iridium platinum germanide (IrPt$_{3}$Ge$_{4}$) (Pm, No. 6); r2SCAN; lattice parameter along the a axis 5.653 Å; unit-cell edge length b 3.702 Å; lattice parameter c 6.159 Å
MoCr$_{4}$Pt intermetallic (F-43m, No. 216); r2SCAN; lattice parameter along the a axis 6.716 Å
CrPt12Pd3 (P4/mmm); r2SCAN; lattice parameter along the a axis 3.916 Å; lattice parameter c 15.72 Å
RhSn$_{4}$ intermetallic (I4$_{1}$/acd, No. 142); r2SCAN; lattice parameter along the a axis 6.290 Å; lattice parameter c 23.58 Å; ρ 8.227 g/cm³; average distance from each atom to its closest neighbor 2.746 Å; shortest interatomic contact 2.746 Å; vs experiment: c = 22.8 Å (295 K, X-ray diffraction)
Hf$_{6}$Si$_{2}$P (P-62m, No. 189); r2SCAN; lattice parameter along the a axis 7.206 Å; lattice parameter c 3.692 Å; ρ 11.59 g/cm³; average distance from each atom to its closest neighbor 2.718 Å; shortest interatomic contact 2.602 Å
Co$_{2}$Pt intermetallic, (110) surface slab, thickness ≈ 7 Å, indexed as {100} in the underlying cubic cell; PBEsol; lattice parameter along the a axis 3.720 Å; unit-cell edge length b 10.52 Å; average distance from each atom to its closest neighbor 2.399 Å; thickness between the outermost atoms 5.657 Å
TaNb$_{14}$Rh intermetallic (P4/mmm, No. 123); r2SCAN; lattice parameter along the a axis 6.562 Å; lattice parameter c 6.553 Å
TaSi2 (P3112), Be substituting for Si, 1 in 18; r2SCAN; lattice parameter along the a axis 4.766 Å; lattice parameter c 6.556 Å; average nearest-neighbor distance at the 14-coordinate dopant site 2.808 Å; relative change in volume per atom -0.567 %
MoAl4 (P1); r2SCAN; lattice parameter along the a axis 5.194 Å; unit-cell edge length b 5.239 Å; lattice parameter c 9.230 Å
Ge8S3SeTe4 (Cm), Sb substituting for Ge (site 6 of 8), 4.17% Sb; PBEsol; lattice parameter along the a axis 17.75 Å; unit-cell edge length b 4.008 Å; lattice parameter c 12.96 Å
omega-phase titanium, substitutional platinum (PtTi) (14-fold site), substituted fraction x = 1/36; r2SCAN; lattice parameter along the a axis 4.566 Å; lattice parameter c 2.795 Å; average nearest-neighbor distance at the 14-coordinate dopant site 2.945 Å; relative change in volume per atom -1.095 %
CaAuBi intermetallic (R-3m, No. 166); r2SCAN; lattice parameter along the a axis 4.829 Å; lattice parameter c 25.35 Å
scandium aluminum nitride (Sc$_{7}$AlN$_{8}$) (R-3m, No. 166); r2SCAN; lattice parameter along the a axis 3.146 Å; lattice parameter c 61.52 Å
Y2NiF8 (C2/m); HSE06; lattice parameter along the a axis 9.430 Å; unit-cell edge length b 7.050 Å; lattice parameter c 4.594 Å
K3Na3Nb8P5O35 (R32), Cl substituting for O (site 6 of 7), 1 in 35; PBEsol; lattice parameter along the a axis 9.026 Å; lattice parameter c 31.06 Å; mean distance between the dopant and the closest atom 2.073 Å; relative change in volume per atom 2.577 %
calcium zinc germanide (CaZn$_{4}$Ge$_{3}$) (P4/mmm, No. 123), gallium-on-germanium substitution (GaGe) (5-fold site), substituted fraction x = 1/12; r2SCAN; lattice parameter along the a axis 4.276 Å; lattice parameter c 8.123 Å; average nearest-neighbor distance at the 5-coordinate dopant site 2.478 Å; relative change in volume per atom -0.254 %